DFT results

Calculations on orthorhombic C5H5BrClN in Pca21 (at a pressure of 1 GPa) with HSE06+D3(BJ) yield a theoretical band gap of 4.03 eV. With rev-vdW-DF2, we obtain for GeI3 in R-3 a theoretical band gap of 1.53 eV. Calculations on tetragonal S4SiZr in I41/amd with rSCAN yield a theoretical band gap of 1.88 eV. With r2SCAN meta-GGA, we obtain for perovskite CdO3Sn a theoretical band gap of 1.56 eV. When it is measured, the band gap is 3.0 eV (powder).